DFT results

Sc₄Zr (I4/m) by hybrid DFT (HSE06) -> average volume per atom 24.8 A^3/atom
HfTaMo4 (Cmmm) by DFT-PBEsol -> average volume per atom 16.4 A^3/atom
K₂GaBC₂ (C2/m) by hybrid DFT (HSE06) -> average volume per atom 14.7 A^3/atom
InAlSb2 (P-4m2) by MS1 -> average volume per atom 32.3 A^3/atom
LaGaF₆ (R-3) by AM05 (remark: doubtful: the cell's symmetry or starting geometry may have kept it from a lower structure) -> average volume per atom 18.7 A^3/atom
K₃AuI₂ (I4/mmm) by r2SCAN-L -> average volume per atom 42.0 A^3/atom
TaMoB₂ (Amm2) by DFT (LDA) -> average volume per atom 10.4 A^3/atom
CdTe by PET-OMAD-S (machine-learned potential) -> average volume per atom 34.3 A^3/atom; vs experiment: volume 34.01 Å³/atom (diffraction)
TiTaGe (P4/nmm) by hybrid DFT (HSE06) -> average volume per atom 16.1 A^3/atom
Sc₂NbVSi₂ (P-4m2) by optB88-vdW (remark: doubtful) -> average volume per atom 17.5 A^3/atom
Mg3HgTe4 (P-43m) by PET-OMAD-S (machine-learned potential) -> average volume per atom 33.6 A^3/atom
TiTa₄ (R-3m), (0001) in-plane biaxial strain of -1.2% by hybrid DFT (HSE06) -> average volume per atom 17.6 A^3/atom